{"compound": "Mo5S7SeTe2", "system": "I substituting for Te (site 2 of 2) in a sheet, 16.7% I", "method": "WC", "remark": "doubtful", "ionization potential [eV]": 4.39}
{"compound": "Pd6Zn2B", "system": "(111) film, about 9 Å thick (on the ordered crystal's own axes)", "method": "PBEsol", "a-axis lattice constant [Å]": 5.595, "mean distance to the closest neighbouring atom [Å]": 2.180, "separation of the outermost nuclei along the surface normal [Å]": 6.863}
{"compound": "Cd2HgSeTe2(010)", "space_group": "Cm, no. 8", "system": "4.5 Å film", "method": "HSE06", "calculated energy gap [eV]": 2.44}
{"compound": "Hg2InSe", "space_group": "C2/m, no. 12", "method": "HSE06", "remark": "doubtful: it includes the strain energy of another functional's geometry", "ΔH_f [eV atom⁻¹]": -0.24}
{"compound": "stannite-type CdCu2Se4Sn", "system": "Ir-for-Cu substitution, 1 in 8", "method": "HSE06", "remark": "doubtful: the moment doesn't fit the electron count, so bands are partly filled on this k-mesh", "calculated energy gap between occupied and unoccupied states [eV]": 0.000, "net magnetic moment of the simulation cell (spin only) [μ_B]": 1.743, "largest atomic spin magnetic moment [μ_B]": 0.950}
{"compound": "BaOsFeO6", "space_group": "P312", "system": "neutral O vacancy, 27-atom cell, from the pure elements", "method": "r2SCAN+rVV10", "remark": "doubtful: it includes the strain energy of another functional's geometry", "formation energy E_f [eV]": 2.54}
{"compound": "Co4Cr3Ge4Mn5", "space_group": "P-43m, no. 215", "method": "MS-PBEl", "remark": "doubtful", "magnetic moment per atom [μB per atom]": 0.56}
{"compound": "Cd5MgS6", "space_group": "P3m1, no. 156", "method": "PBEsol", "calculated largest energy gap near the Fermi level [eV]": 1.286, "calculated energy gap between occupied and unoccupied states [eV]": 1.286}
{"compound": "CdHg2Te4Zn", "space_group": "P-4m2, no. 115", "system": "neutral antisite Hg on the Zn sublattice, 32-atom cell", "method": "PBEsol", "calculated energy gap between occupied and unoccupied states [eV]": 0.000}
{"compound": "Pd3S", "space_group": "Cmcm, no. 63", "system": "Ag-for-Pd substitution (9-fold site), 1 in 24", "method": "r2SCAN", "substitutional energy [eV]": 0.25}
{"compound": "Li2AgVS3Se", "space_group": "Cm", "method": "LDA", "remark": "doubtful", "orientationally averaged effective hole mass (harmonic average) [m_e]": 1.253}
{"compound": "PdNi4", "space_group": "I4/m", "system": "(110) surface, 8.0 Å film", "method": "r2SCAN", "mean distance to the closest neighbouring atom [Å]": 2.430, "height difference between the highest and lowest nuclei in the film [Å]": 6.978, "minimum atomic pair distance r_min [Å]": 2.402}
{"compound": "BaFe2O8P2", "space_group": "R-3, no. 148", "method": "LDA", "largest atomic spin magnetic moment [μ_B]": 3.572, "experimental value": "ordered moment 5 μB (for Fe, powder neutron diffraction)"}
{"compound": "Pt6PdAl", "space_group": "P4/mmm", "system": "neutral Al vacancy, 32-atom cell, from the pure elements", "method": "r2SCAN", "remark": "doubtful", "formation energy E_f [eV]": 3.50}
{"compound": "Mg10ScZn2", "space_group": "P-1, no. 2", "system": "far pair", "method": "r2SCAN", "electronic density of states near the Fermi level (within about 0.4 eV) [states/eV per atom]": 0.386, "pairwise interaction energy ΔE_int (positive = repulsive) [eV]": -0.071}
{"compound": "double perovskite Ba2InO6Sb", "system": "Ge-for-In substitution, 1 in 4", "method": "PET-OMat-S (machine-learned potential)", "substitutional energy [eV]": 0.94}